{"formula": "AgSe2Cl", "sg": "P2_1/c", "xc": "r²SCAN+rVV10", "average Bader volume per Ag atom [Å3]": 20.6, "average Bader volume per Se atom [Å3]": 25.1, "average Bader volume per Cl atom [Å3]": 28.6}
{"formula": "tetragonal Mn2Sb", "experiment": "volume = 18.17 Å³/atom (diffraction)", "xc": "DFT-r2SCAN", "cell volume per atom [Å3/atom]": 19}
{"formula": "Ni2CoSe4", "sg": "Imma", "xc": "DFT-r2SCAN", "density of states at the Fermi level [per eV per atom]": 0.42}
{"formula": "CsMnS2", "sg": "C2/m", "xc": "r²SCAN+rVV10", "Bader partial charge averaged over Cs sites [e]": 0.83, "Bader partial charge averaged over Mn sites [e]": 1.17, "Bader partial charge averaged over S sites [e]": -1.00}
{"formula": "C8H11N5O3", "sg": "P-1", "xc": "r²SCAN+rVV10", "cell volume per atom [Å3/atom]": 8}
{"formula": "InSn2Bi", "sg": "R3m", "xc": "r²SCAN+rVV10", "DOS at EF with SOC [per eV per atom]": 0.46}
{"formula": "Y2H2BrCl3", "sg": "P3m1", "xc": "r²SCAN+rVV10", "electron mass m* in the basal (ab) plane [mₑ]": 2.2, "electron effective mass along [001] [mₑ]": 2.8}
{"formula": "YIrBi", "sg": "P-62m", "xc": "DFT-r2SCAN", "average Bader volume per Y atom [Å3]": 15.2, "average Bader volume per Ir atom [Å3]": 26.8, "average Bader volume per Bi atom [Å3]": 25.2}
{"formula": "Hf4Zr2In3N3", "sg": "C2/c", "xc": "DFT-r2SCAN", "per-atom electron population of the occupied In(5p) states": 2.2, "barycentre of the filled part of the In 5p band referenced to the Fermi energy [eV]": -3.06, "per-atom electron population of the occupied N(2p) states": 4.0, "barycentre of the filled part of the N 2p band referenced to the Fermi energy [eV]": -5.79}
{"formula": "GaRhSe3", "sg": "Pnma", "xc": "r²SCAN+rVV10 shifted to the HSE06 gap", "na(589 nm)": 3.72, "refractive index along the b axis at 589 nm": 3.91, "refractive index along the c axis at 589 nm": 3.59}
{"formula": "C4H16In2N2Sb2Se7", "sg": "C2/c", "xc": "r²SCAN+rVV10 shifted to the HSE06 gap", "principal refractive index at 589 nm (58° from a)": 2.30, "refractive index at 589 nm at 25° to the c axis": 2.46, "refractive index along the b axis at 589 nm": 2.57}
{"formula": "Ag2HgTeBr2", "sg": "Cmc2_1", "xc": "r²SCAN+rVV10", "cell volume per atom [Å3/atom]": 28}
{"formula": "VBO3", "sg": "P2_1/m", "xc": "r²SCAN+U", "pressure coefficient of the band gap dE_g/dP [meV/GPa]": -6.4, "calculated derivative of the band gap with respect to ln V [eV]": 1.09, "calculated slope of the minimum direct gap vs. ln(V/V0) [eV]": 1.09, "logarithmic derivative of the magnetic moment with respect to volume": 0.25, "bulk modulus (K) [GPa]": 172}
{"formula": "Rb4LiPu3O12", "sg": "Fmm2", "xc": "DFT-r2SCAN", "formation energy from the elements [eV per atom]": -2.5}
{"formula": "Rh4Cu15Au", "sg": "P4/mmm", "xc": "DFT-r2SCAN", "ωp [eV]": 4.38, "root-mean-square Fermi velocity [×10⁵ m/s]": 3.80, "product of resistivity and mean free path [×10⁻¹⁶ Ω m²]": 10.9, "lowest Drude plasma frequency [eV]": 4.10, "maximum plasma frequency [eV]": 4.51, "best-axis ρλ [×10⁻¹⁶ Ω m²]": 10.1}
{"formula": "In4Ga5Sn", "sg": "P4/nmm", "xc": "DFT-r2SCAN", "reflectance (λ = 450 nm) [%]": 81, "reflectance (λ = 550 nm) [%]": 82, "reflectance (λ = 633 nm) [%]": 83, "reflectance (λ = 650 nm) [%]": 83}
{"formula": "K2CmF6", "sg": "Immm", "xc": "DFT-HSE06", "calculated energy band gap [eV]": 2.4}
{"formula": "Ca2CoGa6", "sg": "P-3m1", "xc": "DFT-r2SCAN", "Bader partial charge averaged over Ca sites [e]": 1.33, "Bader partial charge averaged over Co sites [e]": -0.47, "Bader partial charge averaged over Ga sites [e]": -0.37}
{"formula": "CsLaTe2", "sg": "R-3m", "xc": "r²SCAN+rVV10 shifted to the HSE06 gap", "long-wavelength refractive index": 2.39, "ion-clamped dielectric constant": 5.73, "index of refraction at 589 nm": 2.66, "optical anisotropy Δn in the long-wavelength limit": 0.113, "refractive-index anisotropy at 589 nm": 0.192, "threshold energy for direct absorption of 1 per micrometer [eV]": 2.73}
{"formula": "La4Rh3Cu", "sg": "Pmm2", "xc": "DFT-r2SCAN", "cell volume per atom [Å3/atom]": 24}
{"formula": "TaNb4Rh5", "sg": "P4/mmm", "xc": "DFT-r2SCAN", "Bader partial charge averaged over Ta sites [e]": 1.10, "Bader partial charge averaged over Nb sites [e]": 1.03, "Bader partial charge averaged over Rh sites [e]": -1.04}
{"formula": "GdScZn4", "sg": "P6/mmm", "xc": "DFT-r2SCAN", "ρλ along the worst axis [×10⁻¹⁶ Ω m²]": 15.2, "spin polarization of the current [%]": 12}
{"formula": "Ca3CeTi4O12", "sg": "Pm", "xc": "r²SCAN+U", "magnetic moment [μ_B/atom]": 0.0}
{"formula": "AuGaS2", "sg": "Fdd2", "xc": "DFT-r2SCAN", "electron effective mass m* [mₑ]": 0.27}
{"formula": "PbAlBrCl4", "sg": "C2/m", "xc": "r²SCAN+rVV10 shifted to the HSE06 gap", "long-wavelength refractive index": 1.78, "ion-clamped dielectric constant": 3.18, "index of refraction at 589 nm": 1.83, "optical anisotropy Δn in the long-wavelength limit": 0.081, "refractive-index anisotropy at 589 nm": 0.092, "Abbe value": 25}
{"formula": "K2MgCuH5", "sg": "Cmc2_1", "xc": "r²SCAN shifted to the HSE06 gap", "na(589 nm)": 2.05, "refractive index along the b axis at 589 nm": 1.86, "refractive index along the c axis at 589 nm": 1.85}
{"formula": "Li2BaAsP", "sg": "I4mm", "xc": "DFT-HSE06", "calculated lowest direct bandgap [eV]": 1.01, "calculated band gap including spin-orbit coupling [eV]": 0.81}
{"formula": "MnFe3", "sg": "Pm-3n", "xc": "DFT-r2SCAN", "Bader partial charge averaged over Mn sites [e]": 0.19, "Bader partial charge averaged over Fe sites [e]": -0.06}
{"formula": "RaAgAmSe3", "sg": "Cmcm", "xc": "r²SCAN+rVV10", "magnetic moment [μ_B/atom]": 1.0}
{"formula": "β-YbPdSn", "xc": "DFT-r2SCAN", "bare intraband plasma frequency ħω_p [eV]": 3.10, "lowest of the three principal unscreened plasma energies [eV]": 2.68, "lowest plasmon energy [eV]": 13.18, "−ε′/ε″ (633 nm)": 0.18, "solar absorptance αs (opaque) [%]": 42, "VLT (10 nm film) [%]": 34}
{"formula": "Nb4InB2As", "sg": "P-6m2", "xc": "DFT-r2SCAN", "ωp [eV]": 2.12, "root-mean-square Fermi velocity [×10⁵ m/s]": 3.05, "product of resistivity and mean free path [×10⁻¹⁶ Ω m²]": 40.7, "lowest Drude plasma frequency [eV]": 2.10, "maximum plasma frequency [eV]": 2.16, "best-axis ρλ [×10⁻¹⁶ Ω m²]": 36.3}
{"formula": "Na6GeI8", "sg": "Fm-3m", "xc": "r²SCAN+rVV10", "average Bader volume per Na atom [Å3]": 10.0, "average Bader volume per Ge atom [Å3]": 19.9, "average Bader volume per I atom [Å3]": 53.4}